Simulation summary

Formula; Space group; Case; observed; Method; Remark; Result
Dy2O3; Ia-3; -; formation enthalpy -3.863 eV/atom; r2SCAN+D4; -; ΔH_f -3.96 eV atom⁻¹
Ni2MnIn; No. 225; -; formation enthalpy -98 kJ/mol, or -0.254 eV per atom (give or take 0.021, by direct reaction calorimetry); r2SCAN+D3; -; ΔH_f -0.22 eV atom⁻¹
zirconium dodecaboride; No. 225; -; bulk modulus 234 GPa (from elastic constants measured at low temperature); PBE+D3; -; bulk modulus B 242 GPa
Bi6Cu3S10I; No. 62; r2SCAN-optimized structure; -; r2SCAN with independent particles and HSE06's gap, where absorption reaches 1 per μm; -; theoretical E_g^opt 1.53 eV
LaAu; Pnma; -; a = 7.605 Å (single crystal, 295 K, single-crystal X-ray diffraction, on the paper's own axes); r2SCAN; -; "lattice parameter a 7.647 Å; b lattice parameter 4.874 Å; c-axis length 5.928 Å"
W5B21; P63/m; -; -; PBE0; -; bulk modulus B 305 GPa
EuVO4; I41/amd; -; -; PBE+U; -; ΔH_f -2.89 eV atom⁻¹
BaIn2O4; No. 14; -; volume 14.68 Å³/atom (diffraction); r2SCAN; -; volume 14.8 A^3/atom
chalcopyrite-type zinc germanium phosphide; -; -; -; PBE0; -; highest vibrational frequency at Γ including longitudinal-transverse optical splitting 415 cm^-1
europium; No. 229; -; Eu (bcc, Im-3m): Debye temperature 127 K; r2SCAN; -; "longitudinal elastic wave velocity 2.19 km s⁻¹; transverse sound velocity 1.27 km s⁻¹; T_D 116 K"
delafossite cuprous chromite; -; -; highest zone-centre phonon 702.7 cm⁻¹ (3-layer polytype, powder, Raman); HSE06+D3; without LO-TO splitting; highest Γ-point phonon frequency 735 cm^-1
CeIr2; No. 227; -; -; r2SCAN-L; -; volume 18.5 A^3/atom
chromium germanium carbide MAX phase; -; -; -; HSEsol; -; Cr spin magnetic moment m_s 2.29 Bohr magnetons
RuIn3; P42/mnm; -; -; r2SCAN; -; longitudinal elastic wave velocity 4.50 km s⁻¹
marcasite FeTe2; Pnnm; -; -; vdW-DF2; -; magnetic moment 0.00 μB per atom
δ-yttrium dihydride; -; -; a = 5.203 Å (powder, minor phase in hydrogen-cycled Mg-Ni-Cu-Y alloy, XRD full-pattern fit); r2SCAN0; -; lattice parameter a 5.192 Å